DFT (LDA) gives CsCuSe (space group #194) a formation energy per atom of -0.68 eV/atom. DFT-HSE06 predicts that Ag2CdSiSe2Te2 (space group #6) has a V/N of 28.7 Å3/atom. RS-DDH gives Li3NbS2Se2 (space group #35) a calculated min. direct gap of 4.706 eV. DFT (LDA) gives In (space group Fm-3m) a V/N of 24.6 Å3/atom. When In (I4/mmm) is measured, the volume is 26.02 Å³/atom (diffraction). HSE06+D3(BJ) gives V2TiReS8 (space group #25) a calculated Eg of 0.00 eV. DFT-HSE06 predicts that Al6BAs7 (space group #160) (+0.75% biaxial strain in the (0001) plane) has a lattice parameter a of 3.959 angstrom, a c-axis length of 67.55 angstrom, a D_calc of 3.787 g cm⁻³, an average distance from each atom to its closest neighbor of 2.381 angstrom, a shortest Al–X distance (X in the first shell) of 2.436 angstrom and a distance from Al to its farthest first-shell neighbor of 2.464 angstrom. DFT (LDA) gives Au6In2Ag (space group #12) (remark: doubtful: it includes the strain energy of another functional's geometry) a formation energy per atom of -0.09 eV/atom. DFT-r2SCAN gives C4H4N8O2 (space group #14) (-1.2% uniaxial strain along [001]) a conduction-band effective mass of 5.10 mₑ. DFT-r2SCAN predicts that La4NiPt3Sn2 (space group #8) has a shortest Sn–X distance (X in the first shell) of 2.682 angstrom and a distance from Sn to its farthest first-shell neighbor of 2.930 angstrom. DFT-PBEsol gives MnFe5PtPd (space group #38) a density of states within about 0.2 eV of the Fermi energy of 0.839 states/eV per atom, a spin polarization ratio near the Fermi energy of -38.05 % and a highest spin magnetic moment among all atomic sites of 3.232 Bohr magnetons. DFT-PBEsol gives AgSbTe2 (space group R-3m) a D_calc of 7.466 g cm⁻³, an average distance from each atom to its closest neighbor of 2.966 angstrom, a lattice parameter a of 4.280 angstrom, a c-axis length of 20.39 angstrom and a closest interatomic contact involving silver of 2.931 angstrom. In experiments on it, a = 4.295, c = 21.073 Å (neutron powder diffraction). In experiments on AgSbTe2 (Fm-3m), the density is 7.12 g/cm³ (composition may be Ag19Sb29Te52). DFT-HSE06 gives LaFeSi3 (space group #107) (-4.5% uniaxial strain along [110]) a density of states within about 0.2 eV of the Fermi energy of 0.316 states/eV per atom. DFT-HSE06 predicts that Ba2C2Br (space group #15) has a calculated Eg of 0.00 eV. DFT-HSE06 gives Sr2RhNiSi2 (space group #115) a density of states within about 0.2 eV of the Fermi energy of 0.397 states/eV per atom. HSE06+D3 predicts that C3Se8 (space group #2) has a calculated Eg of 1.95 eV. DFT-PBEsol gives Al3NiS6 (space group #148) a formation energy per atom of -0.83 eV/atom. TPSSh gives Sc2MnTeO8 (space group Cmmm) (spins ferromagnetic) a highest spin magnetic moment among all atomic sites of 2.854 Bohr magnetons and a median ħω of optical transitions of 7.490 eV. SCAN+rVV10 gives Mn2O3 (space group R-3) (-3% biaxial strain in the (0001) plane) a calculated Eg of 0.00 eV. In experiments on unstrained Mn2O3 (ζ, perovskite, P-1), the band gap is 0.45 eV (direct). DFT-r2SCAN predicts that KLaRu2O6 (space group #123) has a density of states within about 0.2 eV of the Fermi energy of 0.202 states/eV per atom, a spin polarization ratio near the Fermi energy of -80.60 % and a highest spin magnetic moment among all atomic sites of 1.397 Bohr magnetons. DFT-HSE06 predicts that AgIrS2 (space group #164) has a calculated Eg of 1.36 eV. M06-SX gives Pd2SeS3 (space group #4) (-1.6% biaxial strain in the (001) plane) a calculated Eg of 1.53 eV. r2SCAN+rVV10 predicts that WOF4 (tungsten(VI) oxytetrafluoride) (space group #15) has a formation energy per atom of -2.78 eV/atom. As measured, WOF4 (C2/m) has a formation enthalpy of -1394.4 kJ/mol (298.15 K). DFT-r2SCAN predicts that Zr8Fe3Pt (space group #21) has a lattice parameter a of 5.728 angstrom, a b-axis lattice constant of 8.978 angstrom, a c-axis length of 8.949 angstrom, a D_calc of 7.883 g cm⁻³, an average distance from each atom to its closest neighbor of 2.692 angstrom and a shortest Zr–X distance (X in the first shell) of 2.636 angstrom. DFT-PBEsol predicts that Ba2GeS3 (space group #15) has a median ħω of optical transitions of 4.473 eV.